Calculated properties

Q: What does PBEsol give for tetragonal CNZr2 [#123]?
A: The DOS within ~0.4 eV of EF is 0.255 states/eV per atom, the G_VRH is 180.1 GPa, the aggregate Young's modulus Y (VRH) is 436.9 GPa, the frequency of the highest optical mode at Γ in the computed cell is 531.0 cm-1, the ΔH_mix relative to ZrC (Fm-3m) and ZrN (Fm-3m) is -44.63 meV/atom and the polycrystalline Poisson's ratio ν (Hill average) is 0.213.

Task: estimate the PBEsol result for fcc Ca.
Answer: DOS within ~0.4 eV of EF 1.177 states/eV per atom, G_VRH 8.30 GPa, aggregate Young's modulus Y (VRH) 21.58 GPa, C11 22.86 GPa, C12 15.53 GPa and C44 14.21 GPa
Experiment gives it a shear modulus of 7.35 GPa, a Young's modulus of 19.61 GPa (298 K), a C11 of 27.8 GPa (inelastic neutron scattering), a C12 of 18.22 GPa (inelastic neutron scattering) and a C44 of 14 GPa (single crystal).

Task: estimate the PBEsol result for cubic ordered Na0.75Li0.25 [#225].
Answer: DOS within ~0.4 eV of EF 0.471 states/eV per atom, G_VRH 3.12 GPa, aggregate Young's modulus Y (VRH) 8.38 GPa, frequency of the highest optical mode at Γ in the computed cell 181.1 cm-1, mixing energy relative to Li and Na in the Im-3m structure 35.14 meV/atom and polycrystalline Poisson's ratio ν (Hill average) 0.343

Task: estimate the r²SCAN result for rhombohedral AlNi [#166].
Answer: DOS within ~0.4 eV of EF 0.426 states/eV per atom

Q: What does PBEsol give for cubic Pb [#225] (remark: doubtful)?
A: The DOS within ~0.4 eV of EF is 0.479 states/eV per atom.

Q: What does rSCAN give for face-centered cubic Rh?
A: The DOS within ~0.4 eV of EF is 1.290 states/eV per atom.

Task: estimate the PBEsol result for AlB2-type ScB2 [P6/mmm].
Answer: DOS within ~0.4 eV of EF 0.293 states/eV per atom, G_VRH 203.0 GPa, aggregate Young's modulus Y (VRH) 455.4 GPa, C11 513.4 GPa, C12 52.57 GPa and C13 74.67 GPa
When ScB2 (P6/mmm) is measured, the Young's modulus is 480 GPa (experiment quoted from Levchenko et al.).

Q: What does PBEsol give for cubic Ga4N3Sb [#215] (remark: doubtful)?
A: The DOS within ~0.4 eV of EF is 0.242 states/eV per atom.

Task: estimate the PBE result for rock-salt NTi [#225].
Answer: DOS within ~0.4 eV of EF 0.422 states/eV per atom

Task: estimate the LAK result for Pd [Fm-3m] (remark: doubtful).
Answer: DOS within ~0.4 eV of EF 1.499 states/eV per atom

Task: estimate the rVV10 result for hexagonal WC [P-6m2].
Answer: DOS within ~0.4 eV of EF 0.143 states/eV per atom, unscreened plasma energy averaged over polarisation directions 3.163 eV, ωp (basal plane) 3.201 eV, ħω_p,c 3.086 eV, mean ρ0 × λ over crystal directions 26.68 10⁻¹⁶ Ω m² and basal-plane ρλ 25.20 10⁻¹⁶ Ω m²

Task: estimate the PBEsol result for antiperovskite Sc3InC [Pm-3m] (remark: doubtful: the average over energy may be far from the value at the Fermi level itself, and can even change the other way).
Answer: DOS within ~0.4 eV of EF 0.334 states/eV per atom

Task: estimate the PBE result for Nb2VB6 [R-3m].
Answer: DOS within ~0.4 eV of EF 0.413 states/eV per atom and ΔH_mix relative to NbB2 (P6/mmm) and VB2 (P6/mmm) 27.21 meV/atom

Q: What does PBEsol give for hcp Zn [P63/mmc]?
A: The DOS within ~0.4 eV of EF is 0.186 states/eV per atom.

Task: estimate the PBE result for Be [P63/mmc] (remark: doubtful).
Answer: DOS within ~0.4 eV of EF 0.064 states/eV per atom

Task: estimate the LDA result for cubic C3NZr4 [#221].
Answer: DOS within ~0.4 eV of EF 0.200 states/eV per atom and ΔH_mix relative to ZrC (Fm-3m) and ZrN (Fm-3m) -38.67 meV/atom

Task: estimate the PBEsol result for orthorhombic FeHfSi [#62] (on the lattice of HfPdSi).
Answer: DOS within ~0.4 eV of EF 0.906 states/eV per atom

Task: estimate the PBE result for L12 Cu3Pd [#221].
Answer: DOS within ~0.4 eV of EF 0.362 states/eV per atom

Task: estimate the PBEsol result for tetragonal C2TaZr [#123] (1 + 1 superlattice).
Answer: DOS within ~0.4 eV of EF 0.279 states/eV per atom, unscreened plasma energy averaged over polarisation directions 6.336 eV, ωp (basal plane) 6.242 eV, ħω_p,c 6.520 eV, mean ρ0 × λ over crystal directions 9.916 10⁻¹⁶ Ω m² and basal-plane ρλ 10.17 10⁻¹⁶ Ω m²

Q: What does PBE give for rock-salt ScAs [Fm-3m]?
A: The DOS within ~0.4 eV of EF is 0.146 states/eV per atom.

Q: What does LDA give for fcc Al?
A: The DOS within ~0.4 eV of EF is 0.403 states/eV per atom, the unscreened plasma energy averaged over polarisation directions is 12.58 eV and the mean ρ0 × λ over crystal directions is 4.933 10⁻¹⁶ Ω m².
In the lab, it shows a plasma energy of 12.5 eV (Drude fit to optical data) and a product of resistivity and mean free path of 7.6 10⁻¹⁶ Ω m² (single crystal, by Fuchs' model, residual resistivity against thickness).

Q: What does PW91 give for trigonal Ag3Li2Mg [#164]?
A: The DOS within ~0.4 eV of EF is 0.310 states/eV per atom.

Q: What does r²SCAN give for ZrV [Pm-3m]?
A: The DOS within ~0.4 eV of EF is 0.798 states/eV per atom, the spin polarization near the Fermi level is -33.60 % and the maximum spin magnetic moment on a single atom is 2.086 μB.

Task: estimate the PBEsol result for cubic ordered Mg0.25Cd0.75O [#221].
Answer: DOS within ~0.4 eV of EF 0.190 states/eV per atom, G_VRH 58.22 GPa, aggregate Young's modulus Y (VRH) 154.4 GPa, frequency of the highest optical mode at Γ in the computed cell 429.5 cm-1, polycrystalline Poisson's ratio ν (Hill average) 0.326 and longitudinal sound velocity vl (polycrystalline) 5.626 km s⁻¹